Calculated properties

## MnFe2Co2 (Fmmm), -3% biaxial strain in the (001) plane, other dimensions held
DFT (PBE) results
magnetic moment: 1.69 μB per atom

## ordered Cd0.8Hg0.2S (Imm2), +2% biaxial strain in the (001) plane
Stillinger-Weber (force field) results
strain energy: 6.708 meV atom⁻¹
average in-plane stress (σ_xx + σ_yy)/2 (tensile > 0): 2.114 GPa

## Li3Mn3SbO8 (C2/m), +3.6% biaxial strain in the (001) plane
MACE-MPA-0 (machine-learned potential) results
atomic volume: 11.8 Å³ per atom

## V2Se2Te, two-dimensional structure
DFT (PBE) results
remark: doubtful: it includes the strain energy of another functional's geometry
E_form: -0.42 eV atom⁻¹

## rhombohedral aluminum carbide, +3% biaxial strain in the (0001) plane, other dimensions held
r2SCAN meta-GGA results
remark: doubtful
m_e*: 0.33 m_e

## SrBaHf2O6 (P4/mmm)
HSE06@PBE results
calculated band-gap energy: 5.45 eV

## LaSc2RuO6 (R3), +4.5% shear strain between [0001] and [1-100]
r2SCAN meta-GGA results
magnetic moment: 0.10 μB per atom

## A15 niobium-tin (Pm-3n)
DFT-LDA results
mean density of states in a window of roughly ±0.2 eV centred on E_F: 1.537 states/eV per atom

## GdBi (Fm-3m), +1.6% biaxial strain in the (111) plane, other dimensions held
DFT (PBEsol) results
magnetic moment: 3.49 μB per atom

## CdHgSTe (R3m)
PBEsol+D3 results
E_form: -0.32 eV atom⁻¹

## BiFe2AlO6 (R3), -2.4% biaxial strain in the (0001) plane
PET-OMat-S (machine-learned potential) results
atomic volume: 11.2 Å³ per atom

## RbYCdN2 (P222), -1.2% biaxial strain in the (100) plane
DFT (PBEsol) results
remark: doubtful
reciprocal of the direction-averaged inverse hole effective mass: 1.690 m_e

## CoPd (P-6m2), +1.5% uniaxial strain along [0001], other dimensions held
DFT (PBEsol) results
remark: without LO-TO splitting
highest-frequency Γ mode without LO–TO splitting: 247 1/cm

## CsFeS2 (Immm), +1.5% uniaxial strain along [010], other dimensions held
r2SCAN meta-GGA results
calculated direct band gap: 1.642 eV

## alpha-titanium aluminum carbide 312
r2SCAN meta-GGA results
atomic volume: 12.7 Å³ per atom

## CdZn2S3 (P63mc)
DFT (PBEsol) results
incompressibility: 70 GPa

## Al4P3As (R3m)
PET-OMAD-S (machine-learned potential) results
remark: without LO-TO splitting
highest-frequency Γ mode without LO–TO splitting: 450 1/cm

## rock-salt barium selenide, at 1.5 GPa
DFT (PBE) results
remark: without LO-TO splitting
highest-frequency Γ mode without LO–TO splitting: 110 1/cm
measured: BaSe (Fm-3m) at ambient pressure: highest zone-centre phonon = 100 cm⁻¹ (infrared reflection TO mode)

## KScSn2O6 (Amm2)
DFT (PBEsol) results
m_e*: 0.23 m_e

## rhombohedral Ba2BiTaO6, -3% biaxial strain in the (0001) plane
GW (G0W0@PBE) results
calculated band-gap energy: 3.36 eV
measured: Ba2BiTaO6 (R-3): band gap = 3.2 eV (film, 40 nm, optical absorption)

## Mo3Co (Pm-3n), on the lattice of Mo3Ir
DFT (PBEsol) results
remark: doubtful
mean density of states in a window of roughly ±0.2 eV centred on E_F: 1.154 states/eV per atom

## ZnSnO2 (P4mm), at 4 GPa
PBE+D3(BJ) results
lattice parameter a: 3.834 Å
lattice parameter c: 4.020 Å
mass density: 6.074 g/cm³
average nearest-neighbour interatomic distance: 2.058 Å
minimum first-shell distance around O: 2.008 Å
first-shell O bond distance (max.): 2.209 Å

## GeSe (germanium selenide), two-dimensional structure, -1% biaxial strain in its plane
PET-OMat-S (machine-learned potential) results
remark: doubtful: it relaxed to a cell whose proportions differ from the given one's by over 8%
strain energy: 1.353 meV atom⁻¹
avg. in-plane σ_2D (tension > 0): -0.523 N/m

## ordered Sn0.5Ge0.5 (Pm)
MACE-MPA-0 (machine-learned potential) results
atomic volume: 28.8 Å³ per atom

## TiNbGe4 (F222)
DFT (PBE) results
lattice parameter a: 5.055 Å
unit cell dimension b: 8.706 Å
lattice parameter c: 8.886 Å
mass density: 7.325 g/cm³
average nearest-neighbour interatomic distance: 2.650 Å

## ordered CuIn0.5Ga0.5O2 (C2/m), +1% uniaxial strain along [001]
DFT-LDA results
m_e*: 0.46 m_e

## Mn2ZnTe3 (P-3m1), -1.5% uniaxial strain along [0001]
MACE-MPA-0 (machine-learned potential) results
atomic volume: 24.1 Å³ per atom

## PbSrRu2O6 (Imm2), on the lattice of BaSrRu2O6
DFT (PBE) results
mean density of states in a window of roughly ±0.2 eV centred on E_F: 0.450 states/eV per atom
spin polarization around the Fermi energy: -45.67 %
maximum site-projected spin moment: 1.333 μ_B

## ordered MgGe0.5Si0.5O3 (Cc), -2.4% biaxial strain in the (010) plane
DFT (PBEsol) results
lattice parameter a: 9.286 Å
unit cell dimension b: 9.097 Å
lattice parameter c: 4.965 Å
mass density: 3.971 g/cm³
average nearest-neighbour interatomic distance: 1.743 Å
minimum first-shell distance around Mg: 1.979 Å

## 10H-zinc sulfide, started as P63mc (form 1)
DFT (PBEsol) results
E_form: -0.83 eV atom⁻¹
measured: ZnS (sphalerite, F-43m): formation enthalpy = -205.98 kJ/mol (298.15 K)

## NiO, sheet, on the lattice of SnO
WC results
remark: doubtful: the cell isn't fully relaxed
calculated band-gap energy: 0.00 eV

## MoNiSiGe (Pmm2)
DFT (PBE) results
atomic volume: 13.6 Å³ per atom